wurtzite InN, +1.5% isotropic strain within the (0001) plane
functional: GGA-PBEsol
lattice constant a: 3.584 Å
lattice constant c: 5.634 Å
density: 6.827 g/cm³
mean distance to the nearest neighbour: 2.168 Å
shortest distance from N to its first shell of neighbours: 2.168 Å
longest distance from N to its first shell of neighbours: 2.169 Å
experiment: unstrained InN (wurtzite, P63mc): a = 3.545, c = 5.703 Å, density 6810 kg/m³ (300 K)

cubic ReO3 (No. 221)
functional: GGA-PBE
bulk modulus: 243 GPa
experiment: bulk modulus 195.3 GPa (cubic, 293 K, adiabatic, Hill average from single-crystal elastic constants, resonance)

In3NAs2 (Imm2)
functional: PET-OMAD-S+D3(BJ) (machine-learned potential)
volume: 23 Å³ per atom

GeIn2S2Te2 (No. 160)
functional: HSE03
calculated band gap: 0.0 eV

Ti5HfCN5 (No. 156)
functional: GFN1-xTB (tight binding)
bulk modulus: 225 GPa

NiPt3Si4 (nickel platinum silicide) (No. 6)
functional: MACE-MPA-0 (machine-learned potential)
formation energy: -0.6 eV per atom

brookite TiO2, -1.5% isotropic strain within the (100) plane
functional: rigid-ion Morse (force field)
volume: 11 Å³ per atom
experiment: unstrained TiO2 (Pbca): volume 10.72 Å³/atom (diffraction)

intermetallic Fe2CoNi2 (No. 166), -0.75% isotropic strain within the (0001) plane
functional: GGA-PBEsol
strain normal to the (0001) plane: 0.388 %

Hg2SeTe (No. 115)
functional: Stillinger-Weber (force field)
volume: 31 Å³ per atom

Fe (No. 225)
functional: WC
density of states within about 0.2 eV of the Fermi level: 1.608 states/eV per atom
mean Fermi velocity: 3.787 10⁵ m/s

CaPd2P2 (I4/mmm)
functional: GGA-PBEsol
lowest optical phonon at the zone centre (negative if imaginary): 79.78 cm⁻¹

SnCSi6 (No. 111), -1.5% biaxial strain in (001), no Poisson relaxation
functional: GFN1-xTB (tight binding)
calculated band gap: 0.0 eV

intermetallic MgBi2 (No. 191)
functional: PBE+D3
calculated band gap: 0.0 eV

AgCuAl3 (P3m1), -0.8% biaxial strain in the (0001) plane
functional: GGA-PBEsol
strain normal to the (0001) plane: 0.654 %

Cd2AsI (P-6m2), at 1 GPa
functional: GGA-PBEsol
volume: 26 Å³ per atom

SnSe2, sheet
functional: revPBE
electron affinity: 5.2 eV

intermetallic Cr4Ga4Al13 (No. 216)
functional: GGA-PBE
largest spin moment on one atom: 0.250 μB

half-Heusler TiCoSb
functional: r²SCAN
static dielectric constant: 29

scheelite SrWO4 (No. 88), at a pressure of 6 GPa
functional: HSE
calculated band gap: 5.8 eV

BaAl2ZrO6 (barium aluminum zirconium oxide) (No. 155)
functional: GGA-PBE
mean electron effective mass: 1.18 electron masses

Mg2SSe (No. 115), +2% biaxial strain in (001), no Poisson relaxation
functional: GGA-PBEsol
energy relative to the unstrained cell: 6.489 meV/atom
mean in-plane stress, positive in tension: 2.056 GPa

1T-RhTe2 (No. 164), +2.4% isotropic strain within the (0001) plane
functional: r²SCAN+rVV10
calculated band gap: 0.0 eV
experiment: unstrained RhTe2 (Pa-3): band gap 0 eV (a metal, no gap)

Hf2GeSiO8 (No. 82)
functional: SevenNet-l3i5 (machine-learned potential)
remark: without LO-TO splitting
highest zone-center phonon frequency: 813 cm⁻¹

ZrCl4 (zirconium chloride) (No. 13)
functional: DFT-LDA
mean electron effective mass: 2.17 electron masses